First-principles data

crystal & space group & system & method & remark & result & lab value \\
\hline
NaCl-type barium monoxide & - & [001]–[110] shear strain: +4.5% & DFT-HSE06 & - & mean distance to the nearest neighbour 2.765 Å; shortest distance from O to its first shell of neighbours 2.765 Å; longest distance from O to its first shell of neighbours 2.765 Å & - \\
monoclinic Pt4AgPdPb2 intermetallic & C2/m, No. 12 & constrained to the Pt4AgPdGe2 lattice & HSE12s+SOC & - & density of states within about 0.2 eV of the Fermi level 0.262 states/eV per atom & - \\
triclinic MgAu2SiSeTe3 & P1, No. 1 & - & DFT-PBEsol & - & hole mass (harmonic mean over directions) 0.725 m_e & - \\
hexagonal SrCsCO3F & P-6m2, No. 187 & (11-20)-plane biaxial strain: -2% & HSE06+BSE & - & binding energy of the lowest direct exciton 1.926 eV; refractive index at 589 nm with excitons 1.700 & - \\
monoclinic PtTiZrHfS8 & P2/m, No. 10 & - & r2SCAN+rVV10 & - & median energy of the optical transitions 3.386 eV & - \\
tetragonal RuMg6S6O2 & I4/mmm, No. 139 & - & DFT-r2SCAN & - & mean electron effective mass 2.12 m_e & - \\
cubic H8P2ClF & F-43m, No. 216 & - & DFT-HSE06 & - & computed smallest direct gap 6.300 eV & - \\
orthorhombic NbNiSi (niobium nickel silicide) & Imm2, No. 44 & - & DFT-r2SCAN & - & volume 13.4 Å³/atom & - \\
trigonal Zn5PbSe2Te4 & P3m1, No. 156 & constrained to the HgZn5Se2Te4 lattice & DFT-r2SCAN & - & computed smallest direct gap 1.162 eV & - \\
Hg7O3Cl2 & Pbcm & +1% biaxial strain in the (001) plane & CHGNet 0.3.0 (machine-learned potential) & - & volume 25.6 Å³/atom & unstrained Hg7O3Cl2 (Pbcm): volume 22.02 Å³/atom (diffraction) \\
orthorhombic Sr4Hg3Ga intermetallic & Pmm2, No. 25 & - & DFT-PBEsol & - & formation energy -0.50 eV/atom & - \\
rhombohedral H4MnSb3NS6 & R3, No. 146 & constrained to the H4MnAs3NS6 lattice & DFT-HSE06 & - & largest spin moment on one atom 4.538 μB & - \\
tetragonal CaAgO2 (calcium silver oxide) & P4/mmm, No. 123 & - & DFT-HSE06 & - & density of states within about 0.2 eV of the Fermi level 0.229 states/eV per atom; mean Fermi velocity 8.381 10⁵ m/s & - \\
BaGe2O5 & C2/m & - & DFT-PBEsol & - & mean electron effective mass 0.34 m_e & - \\
orthorhombic Nb2Ag intermetallic & Fmmm, No. 69 & - & PET-OMAD-S (machine-learned potential) & - & volume 17.2 Å³/atom & - \\
tetragonal potassium niobium oxide & - & [110]–[001] shear strain: +3.6% & DFT (LDA) & doubtful & hole mass (harmonic mean over directions) 1.415 m_e & - \\
cubic TaCo2Cu intermetallic & Fm-3m, No. 225 & - & MACE-MPA-0 (machine-learned potential) & without LO-TO splitting & highest zone-center phonon frequency 212 cm-1 & - \\
orthorhombic CuAg5 intermetallic & Cmmm, No. 65 & (001)-plane biaxial strain: -1.5% & DFT-PBEsol & doubtful: the k-mesh, or the interpolation on it, may be too coarse & density of states within about 0.2 eV of the Fermi level 0.276 states/eV per atom & - \\
trigonal Cd2HgS2Se & P3m1, No. 156 & constrained to the HgZn2S2Se lattice & DFT-HSE06 & - & computed smallest direct gap 1.236 eV & - \\
ReSn2S2Se4 & P3m1 & - & DFT-HSE06 & doubtful: it includes the strain energy of another functional's geometry & formation energy -0.02 eV/atom & - \\
tetragonal CuFeAg2P2O8 & P-4, No. 81 & - & DFT-r2SCAN & - & formation energy -1.58 eV/atom & - \\
Ta3C4 & Immm & on the lattice of Ta3B4 & DFT (LDA) & doubtful: a control may not isolate what it is meant to, or may not be quite as described & density of states within about 0.2 eV of the Fermi level 0.383 states/eV per atom & - \\
SrCa2TeN4 & Pmn21 & - & TASK & - & computed band gap 3.31 eV & - \\
tetragonal LaReIn5 intermetallic & P4/mmm, No. 123 & - & DFT (LDA) & - & volume 23.3 Å³/atom & - \\